Computed values

Compound & Space group & System & Method & Remark & Result & lab value \\
\hline
cubic spinel ZnGa2O4 & - & gallium-site selenium (Se_{Ga}), 1 out of 8 & HSE06 & - & calculated largest Eg near the Fermi energy 2.038 eV; calculated HOMO-LUMO energy gap ΔEHL 2.038 eV; cell spin magnetic moment 1 μ_B; highest spin moment of any atom 0.368 μ_B & - \\
y-Y2Si2O7 & - & - & HSE06 & - & calculated largest Eg near the Fermi energy 7.072 eV; calculated HOMO-LUMO energy gap ΔEHL 7.072 eV & - \\
Sr2CoZnO2Se2 & Cm & - & HSE06 & - & calculated largest Eg near the Fermi energy 3.040 eV; calculated HOMO-LUMO energy gap ΔEHL 3.040 eV; highest spin moment of any atom 2.421 μ_B & - \\
K2HN3C3O3 & Cmcm & neutral hydrogen self-interstitial (H_{i}), 24-atom host supercell & HSE06 & - & calculated largest Eg near the Fermi energy 3.924 eV; calculated HOMO-LUMO energy gap ΔEHL 1.896 eV; cell spin magnetic moment 1 μ_B; highest spin moment of any atom 0.322 μ_B & undoped K2HN3C3O3 (Cmcm): optical gap = 4.94 eV (UV absorption cut-off edge) \\
MgZn4S4Te & R3m & sulfur-site antimony (Sb_{S}) (site 3 of 4), 1 out of 16 & PBE0 & doubtful: the run may have ended in a false, metastable or unconverged electronic or spin state & calculated largest Eg near the Fermi energy 1.267 eV; cell spin magnetic moment 0.000 μ_B; highest spin moment of any atom 0.220 μ_B & - \\
Tl6SI4 & P4/mnc & iodine-site chlorine (Cl_{I}), 1 out of 16 & r²SCAN & - & calculated largest Eg near the Fermi energy 2.003 eV; calculated HOMO-LUMO energy gap ΔEHL 2.003 eV & undoped Tl6SI4 (P4/mnc): band gap = 2.04 eV \\
CuSeO4 & P-1 & - & PBE0 & - & calculated largest Eg near the Fermi energy 4.538 eV; calculated HOMO-LUMO energy gap ΔEHL 4.538 eV; highest spin moment of any atom 0.784 μ_B & CuSeO4 (Pnma): ordered moment = 0.9 μB (for Cu, 7.2 K) \\
ZrSn3S6Se2 & P3m1 & - & DD-RSH-CAM & - & calculated largest Eg near the Fermi energy 1.510 eV; calculated HOMO-LUMO energy gap ΔEHL 1.510 eV & - \\